First-principles data

1. RuMgSi (space group Pnma, orthorhombic): r²SCAN width of hyperbolic range 0.00 eV, mean interband ε2 from 800 to 2500 nm 36
2. CaSrN (space group P21/m, monoclinic): r2SCAN+rVV10 absorption of a small sphere in water (400 to 700 nm) 11 μm²/μm³, absorption of a small sphere in water (700 to 1350 nm) 16 μm²/μm³
3. Li3Ni3MnO8 (space group P-1): r2SCAN+U shifted to the HSE06 gap calculated onset above band gap 0.22 eV, onset of direct absorption at 10 per μm 3.13 eV, direct absorption at 589 nm 0.00 per μm, efficiency of an ideal solar cell 0.5 μm thick by direct absorption 15.5 %
4. BiLa2As3 (space group Imm2, orthorhombic): r2SCAN+rVV10 shifted to the HSE06 gap refractive index at long wavelengths 4.68, electronic permittivity 21.9, refractive index at 589 nm 4.47, birefringence at long wavelengths 1.344, birefringence at 589 nm 1.383, onset of direct absorption at 1 per μm 0.63 eV
5. Bi2ScIrO8 (space group Cmmm): r²SCAN volume 13.2 Å³ per atom
6. BiAgY2O6 (space group R3, rhombohedral): r²SCAN elastic constant (C11) 191 GPa, elastic constant (C12) 112 GPa, elastic constant (C13) 61.3 GPa, elastic constant (C33) 110 GPa, elastic constant (C44) 37.7 GPa, elastic constant (C14) -1.2 GPa
7. Sn2BaS4 (space group Pnma, orthorhombic): r2SCAN+rVV10 elastic constant (C44) 10.2 GPa, elastic constant (C55) 12.7 GPa, elastic constant (C66) 7.3 GPa
8. InLa6Si2 (space group Immm, orthorhombic): r²SCAN magnetic moment 0.08 μB per atom
9. BaSi4O9 (space group P-6c2, hexagonal): r²SCAN bulk modulus 147 GPa
10. AlCu5Pt4 (space group P-1, triclinic): r²SCAN elastic constant (C24) -10.7 GPa, elastic constant (C25) 10.5 GPa, elastic constant (C26) 12.6 GPa, elastic constant (C34) -5.4 GPa, elastic constant (C35) -26.5 GPa, elastic constant (C36) 4.7 GPa
11. LaZnIn2 (space group Cmcm): r²SCAN plasma frequency 3.37 eV, rms Fermi velocity 4.76 ×10⁵ m/s, resistivity times mean free path 22.1 ×10⁻¹⁶ Ω m², lowest plasma frequency 3.03 eV, highest plasma frequency 3.86 eV, resistivity times mean free path along best axis 18.6 ×10⁻¹⁶ Ω m²
12. Ce3CmV4O16 (space group C222, orthorhombic): r2SCAN+U other spins edge below the valence band top 3.04 eV, other spins edge above the conduction band bottom 0.18 eV
13. ScAuO3 (space group Cmmm, orthorhombic): r²SCAN electron density of states mass 4.7 m_e, effective density of conduction states at 300 K 2.6e+20 per cm³, distance to the next conduction band 1.97 eV, hole mass 2.2 m_e, hole density of states mass 3.0 m_e, effective density of valence states at 300 K 1.3e+20 per cm³
14. VNi5Pt2 (space group Pbam): r²SCAN calculated band gap with spin-orbit coupling 0.00 eV
15. Ba2NiH6 (space group Cmce): r²SCAN quadrupole coupling size (Ni) 7.30 MHz, highest NQR line (Ni) 3.80 MHz
16. Ga3Au2Ba (space group P6/mmm, hexagonal): r²SCAN resistivity times mean free path along worst axis 13.0 ×10⁻¹⁶ Ω m²
17. Ca3Au9Al2 (space group Immm): r²SCAN states at Fermi level with spin-orbit coupling 0.31 per eV per atom
18. Li2B6O9F2 (space group Cc, monoclinic): r²SCAN electrons per atom (filled shells, B 2p) 1.1, band centre from the valence band top (filled shells, B 2p) -4.79 eV, electrons per atom (filled shells, O 2p) 4.9, band centre from the valence band top (filled shells, O 2p) -2.85 eV, electrons per atom (filled shells, F 2p) 5.6, band centre from the valence band top (filled shells, F 2p) -3.06 eV
19. Ir3Hf2Ca (space group P4/mmm, tetragonal): r²SCAN mean Bader basin volume (Ca) 12.9 Å³, mean Bader basin volume (Hf) 11.9 Å³, mean Bader basin volume (Ir) 24.6 Å³
20. Au6Pd6Ca (space group Immm, orthorhombic): r²SCAN states at the Fermi level 0.47 per eV per atom
21. Ni2ZrSi2 (space group P4/nmm, tetragonal): r²SCAN volume 13.5 Å³ per atom; vs experiment: Ni2ZrSi2 (I4/mmm): volume 13.61 Å³/atom (diffraction)
22. CaMgAu (space group P4/nmm): r²SCAN plasma frequency 5.30 eV, rms Fermi velocity 6.91 ×10⁵ m/s, resistivity times mean free path 12.9 ×10⁻¹⁶ Ω m², lowest plasma frequency 4.13 eV, highest plasma frequency 5.79 eV, resistivity times mean free path along best axis 10.8 ×10⁻¹⁶ Ω m²
23. Ag2ZnSnTe3S (space group Cm): r2SCAN+rVV10 interband ε2 (0.5 eV) 2.1, interband ε2 (0.75 eV) 3.0, interband ε2 (1 eV) 3.9, interband ε2 (1.25 eV) 3.9, interband ε2 (1.5 eV) 3.7, interband ε2 (2 eV) 3.9
24. C24H16Cl2Cu2N2O2 (space group P-1): r2SCAN+rVV10 elastic constant (C24) -1.3 GPa, elastic constant (C25) -1.4 GPa, elastic constant (C26) -3.5 GPa, elastic constant (C34) 5.7 GPa, elastic constant (C35) -10.3 GPa, elastic constant (C36) -4.0 GPa
25. MgNaSbCl6 (space group P-31c, trigonal): r2SCAN+rVV10 electron mass (in the ab plane) 1.1 m_e, electron mass (along c) 10 m_e
26. Rb3Sc3PaS8 (space group R-3m): r2SCAN+rVV10 electrons per atom (filled shells, Rb 4p) 6.0, band centre from the valence band top (filled shells, Rb 4p) -12.39 eV, electrons per atom (filled shells, Sc 3d) 1.6, electrons per atom (filled shells, Pa 6d) 2.5, electrons per atom (filled shells, Pa 5f) 1.8, band centre from the valence band top (filled shells, Pa 5f) -1.44 eV
27. MgH2F4 (space group Fddd, orthorhombic): r2SCAN shifted to the HSE06 gap refractive index at long wavelengths 1.40, electronic permittivity 1.95, refractive index at 589 nm 1.40, birefringence at long wavelengths 0.067, birefringence at 589 nm 0.068, Abbe number 140
28. CsAcTiS4 (space group P21/m): r2SCAN+rVV10 electrons per atom (filled shells, S 3p) 4.7, band centre from the valence band top (filled shells, S 3p) -1.46 eV
29. AuLaTe (space group P4/nmm, tetragonal): r2SCAN+rVV10 electrons per atom (filled shells, La 5d) 2.0, electrons per atom (filled shells, La 4f) 0.2, band centre from the Fermi level (filled shells, La 4f) -2.18 eV, electrons per atom (filled shells, Au 5d) 9.7, band centre from the Fermi level (filled shells, Au 5d) -4.00 eV, electrons per atom (filled shells, Te 5s) 1.7
30. Ca2(AsO4)Cl (space group Pbcm): r²SCAN elastic constant (C11) 102 GPa, elastic constant (C12) 41.3 GPa, elastic constant (C13) 20.4 GPa, elastic constant (C22) 151 GPa, elastic constant (C23) 38.8 GPa, elastic constant (C33) 138 GPa
31. BaPdZnSb2 (space group P4/nmm): r2SCAN+rVV10 nearest neighbours (Pd–Sb) 2.72 Å, nearest neighbours (Zn–Sb) 2.78 Å, nearest neighbours (Ba–Sb) 3.60 Å
32. Pd2SnTe (space group P-6m2): r²SCAN formation energy -0.45 eV per atom